Formula	Space group	System	experimental value	Method	Remark	Calculated band gap [eV]
GeC2As4	Pn-3m	-	-	r2SCAN	-	0.0
rhombohedral Ga$_3$In$_4$P$_6$Sb	R3m	-	-	B3PW91	-	0.7
Be2HgZn2Se5	R3m	+1.5% uniaxial strain along [11-20]	-	LAK	-	1.3
HfRuGe	Pnma	-	-	LDA	-	0.0
tetragonal Fe$_3$RuTi$_4$	I4/mmm	at 8 GPa	-	r2SCAN	-	0.0
monoclinic Zn$_4$CuAg	C2/m	-	-	HSE06	doubtful: it relaxed to a cell whose proportions differ from the given one's by over 8%	0.0
Ag3AsS3	R3c	-	optical gap 2.01 eV (with the transitions taken as indirect, at an unstated temperature, from a Tauc plot)	r2SCAN	-	1.3
GeBi2Te4	R-3m	-1.2% uniaxial strain along [11-20]	unstrained GeBi2Te4 (trigonal, R-3m): band gap 0.19 eV	r2SCAN+rVV10	-	0.8
triclinic AlGa$_3$P$_2$SbAs	P1	at 4 GPa	-	optB88-vdW	-	0.4
tetragonal Sn$_2$Mn$_2$Lu	I4/mmm	-1.5% biaxial strain in the (100) plane	-	HSE06	not the ground state	0.0
hexagonal LiSrP	P6$_3$/mmc	-	-	SCAN+rVV10	-	1.7
hexagonal ZnPbMgSe$_3$	P6$_3$mc	at 6 GPa	-	DSH	-	1.7
monoclinic MoZrSe$_4$	P2/m	-	-	vdW-DF	-	0.0
orthorhombic NiCo	Pnma	-	-	HSEsol	doubtful: it relaxed to a cell whose proportions differ from the given one's by over 8%	0.0
monoclinic Al$_7$NiRh$_2$Ru$_4$	C2/m	at 3 GPa	-	SOGGA	-	0.0
triclinic ReTe$_2$Cl$_{12}$	P$\bar{1}$	-2.4% uniaxial strain along [001]	-	B1WC	-	2.1
orthorhombic AgNi$_7$	Fmm2	-	-	PBEsol	-	0.0
orthorhombic MgBa$_5$	Cmmm	-	-	HISS	-	0.0
TiSeO	P31	on the lattice of GeSeO	-	TASK	-	1.8
trigonal CoIrLaO$_6$	P312	-	-	HSE06	doubtful	1.0
willemite-II Si$_3$N$_4$	-	-	Si3N4 (amorphous): band gap 5.0 eV (approximate value)	r2SCAN	-	4.7
A15 PtMo$_3$	Pm$\bar{3}$n	at 5 GPa	PtMo3 (A15, Pm-3n) at ambient pressure: band gap 0 eV (a metal, no gap)	r2SCAN	-	0.0
rutile SnO$_2$	P4$_2$/mnm	-	band gap 3.6 eV (tetragonal)	GW (G0W0 from HSE06)	-	3.5
beta-tetrathiafulvalene (C$_6$H$_4$S$_4$)	-	at 1.5 GPa	-	HSE12	-	2.8
InPd6Te	P4/mmm	+1% uniaxial strain along [110]	-	HSE06	-	0.0
C5FeO5	C2/c	at 1 GPa	-	M11-L	-	3.3
SrCaPd2O6	Amm2	-2.4% uniaxial strain along [010]	-	DD-PBE0	-	1.6
orthorhombic Ru$_4$SiGe	Pmn2$_1$	-	-	HSE06	-	0.0
monoclinic BiSrO$_3$	P2$_1$/c	+0.75% shear strain between [100] and [010]	-	B3LYP	-	1.9
hexagonal NbHfGe$_2$	P$\bar{6}$m2	at 5 GPa	-	PBEsol+DMFT	-	0.0
tetragonal K$_2$TeO$_4$	I4/mmm	-	-	HSE06	-	2.8
rhombohedral Pd$_7$Ta$_6$	R$\bar{3}$m	-	-	LDA	-	0.0